Computed values

formula, space group, method, remark, volume [Å³/atom], measured
Ta₄NbW, No. 123, DFT (r2SCAN), -, 17.6, -
Ca₅ZnO₆, No. 12, DFT-PBEsol, -, 12.9, -
Ti₂NiPtGe₂, No. 115, HISS, -, 15.9, -
ZrMnZn4, F-43m, DFT (LDA), -, 13.7, -
MgGa₂HfO₆, No. 146, DFT (r2SCAN), -, 10.5, -
Sc₂Zn₃Si, No. 69, DFT (LDA), -, 15.8, -
BaPdPb₃, No. 42, hybrid DFT (HSE06), -, 30.0, -
VPd₅, No. 65, DFT (r2SCAN), -, 14.7, -
H₂HgNCl, No. 51, HSE06+D3, -, 15.1, -
Sm₂Ti₂O₅S₂, No. 139, DFT-PBEsol, -, 14.9, volume = 15.22 Å³/atom (diffraction)
BaZnGa, P63/mmc, DFT (r2SCAN), -, 28.7, -
ZrNbAlC, No. 187, SevenNet-l3i5 (machine-learned potential), -, 16.0, -
Mo₃Pb, No. 223, DFT-PBEsol, -, 16.7, -
RuCu₄Ni₄, No. 139, DFT-PBEsol, -, 11.2, -
RuTlOCl4, C2/m, rVV10, -, 21.7, -
La3AlTl3Sn2, Cm, DFT (r2SCAN), -, 29.7, -
KBaSb, No. 194, hybrid DFT (HSE06), -, 39.0, -
Ta₅W₄Cu, No. 123, DFT (r2SCAN), -, 16.5, -
Ti₂Co, No. 140, PET-MAD-S 1.6 (machine-learned potential), -, 14.5, Ti2Co (Fd-3m): volume = 12.70 Å³/atom (diffraction)
HfCl₂Br₂, No. 13, rev-vdW-DF2, doubtful: two programs disagree under rev-vdW-DF2, 29.7, -
Ta2AuAl, I4/mmm, PET-MAD-S 1.6 (machine-learned potential), -, 16.6, -
Pd2NiSi4, C2/m, DFT (r2SCAN), -, 14.8, -
Ta₃NbNi₂Si₄, No. 8, r2SCAN+rVV10, -, 13.9, -
KNbO₃, No. 99, MACE-MPA-0 (machine-learned potential), -, 13.7, volume = 12.98 Å³/atom (diffraction)
YOs₂Si₂, No. 139, DFT-PBEsol, -, 16.4, -
TaTiRu₂Ni₂Pt₂, No. 65, MACE-MPA-0 (machine-learned potential), -, 14.1, -
Hf₃C, No. 182, SevenNet-l3i5 (machine-learned potential), -, 18.0, -
CaZn₄Al₂, No. 139, MACE-MPA-0 (machine-learned potential), -, 17.5, -
Pd₂AuSn₄, No. 166, PET-OMat-S (machine-learned potential), -, 22.6, -
CsScTe₂, No. 63, DFT (r2SCAN), -, 36.3, -
Al₂Ga₂PAs₂Sb, No. 1, hybrid DFT (HSE06), -, 23.6, -
Nb3VO10, Pm, PET-OMAD-S+D3(BJ) (machine-learned potential), -, 11.7, -